{"compound": "Ru5RhCo10", "space_group": "C222", "method": "DFT-PBEsol", "remark": "doubtful", "total magnetic moment per atom [Bohr magnetons per atom]": 0.46}
{"compound": "Au2CuSn4", "space_group": "C2/m", "method": "PET-OMAD-S (machine-learned potential)", "mean atomic volume [A^3/atom]": 22.1}
{"compound": "Al3N2As", "space_group": "Cmc21", "system": "(001)-plane biaxial strain: +1.5%", "method": "DFT-r2SCAN", "hole eff. mass (directional harmonic avg.) [mₑ]": 1.017, "energy relative to the unstrained structure [meV per atom]": 5.865, "avg. in-plane stress (+ = tension) [GPa]": 4.639}
{"compound": "Sc4CoAg2Ga", "space_group": "R-3m", "system": "on the lattice of Sc4CoCu2Ga", "method": "DFT-r2SCAN", "mean density of states in a window of roughly ±0.2 eV centred on E_F [states/eV per atom]": 0.594}
{"compound": "Sc2MnCuSi4", "space_group": "Amm2", "system": "(001)-plane biaxial strain: +2.4%", "method": "DFT-PBEsol", "theoretical band-gap energy [eV]": 0.00}
{"compound": "BaIrPb", "space_group": "P4/nmm", "method": "AM05", "mean density of states in a window of roughly ±0.2 eV centred on E_F [states/eV per atom]": 0.820}
{"compound": "Hf2CN", "space_group": "C2/m", "method": "DFT-r2SCAN", "remark": "doubtful: two programs disagree under PBEsol", "R(589 nm) [%]": 42.41, "optical extinction coefficient at a wavelength of 589 nm": 1.683, "optical extinction coefficient at a wavelength of 193 nm": 1.798}
{"compound": "ordered PbMg0.5Cd0.5SnSe3", "space_group": "C2", "system": "(010)-plane biaxial strain: -0.5%", "method": "DFT-HSE06", "mean atomic volume [A^3/atom]": 26.1}
{"compound": "SiC2N4", "space_group": "Pn-3m", "system": "(001)-plane biaxial strain: +3%", "method": "mBJ", "remark": "doubtful", "CBM effective mass [mₑ]": 0.92}
{"compound": "TiAg2Al", "space_group": "Fm-3m", "method": "DFT-HSE06", "elastic stiffness c44 [GPa]": 77.73, "ν_VRH": 0.380}
{"compound": "HRhS2", "space_group": "Pmn21", "system": "+1.6% biaxial strain in the (010) plane", "method": "DFT (LDA)", "energy relative to the unstrained structure [meV per atom]": 4.314, "avg. in-plane stress (+ = tension) [GPa]": 3.045}
{"compound": "Ca2Pd2Sn3Pb", "space_group": "Cm", "method": "DFT-PBEsol", "theoretical band-gap energy [eV]": 0.00}
{"compound": "ordered Ba0.5Sr0.5PO3", "space_group": "Cm", "method": "DFT-r2SCAN", "median of the optical transition energies [eV]": 1.942}
{"compound": "Sr2MgO2I2", "space_group": "C2/m", "system": "(001)-plane biaxial strain: -1%", "method": "DFT-HSE06", "theoretical band-gap energy [eV]": 4.48}
{"compound": "Ge3SiC2", "space_group": "Cm", "system": "at 5 GPa", "method": "PET-OMat-S (machine-learned potential)", "mean atomic volume [A^3/atom]": 14.5}
{"compound": "Sc2NiAlO6", "space_group": "R3", "method": "DFT-PBEsol", "theoretical band-gap energy [eV]": 0.00}
{"compound": "TaMoNiAl", "space_group": "F-43m", "system": "+1.5% uniaxial strain along [001]", "method": "TPSS", "mean density of states in a window of roughly ±0.2 eV centred on E_F [states/eV per atom]": 0.480, "Fermi velocity averaged over the Fermi surface [10⁵ m/s]": 2.233, "energy relative to the unstrained structure [meV per atom]": 1.807, "uniaxial stress (tension positive) [GPa]": 2.656}
{"compound": "Nb2Zr2CN3", "space_group": "R-3m", "method": "PET-MAD-S 1.6 (machine-learned potential)", "bulk modulus B [GPa]": 246}
{"compound": "GaAl6P6Sb", "space_group": "R3m", "method": "DFT (LDA)", "mean density of states in a window of roughly ±0.4 eV centred on E_F [states/eV per atom]": 0.055}
{"compound": "V3C", "space_group": "Pnma", "method": "DFT-r2SCAN", "ρ [g/cm3]": 6.286, "mean nearest-neighbour (NN) spacing [Å]": 2.127, "unit-cell edge length a [Å]": 5.468, "b [Å]": 6.581, "lattice parameter c [Å]": 4.840, "mean V-site bond distance (CN = 2) [Å]": 2.143}
{"compound": "Sc5Cu4Al", "space_group": "P4/mmm", "system": "uniaxial strain ∥ [100]: +1.5%", "method": "DFT-r2SCAN", "mean atomic volume [A^3/atom]": 17.5}
{"compound": "VGe2", "space_group": "P6222", "method": "LDA (VWN)", "mean density of states in a window of roughly ±0.2 eV centred on E_F [states/eV per atom]": 0.639}
{"compound": "orthorhombic ZnGeN2", "space_group": "Pna21", "system": "uniaxial strain ∥ [100]: +2.25%", "method": "mBJ", "theoretical band-gap energy [eV]": 2.88, "experimental value": "unstrained ZnGeN2 (beta-NaFeO2-type orthorhombic, Pna21): band gap = 3.4 eV (powder, UV-vis diffuse reflectance)"}
{"compound": "FeCuSi", "space_group": "P63/mmc", "method": "rev-vdW-DF2", "remark": "not the ground state", "formation energy [eV atom⁻¹]": -0.08}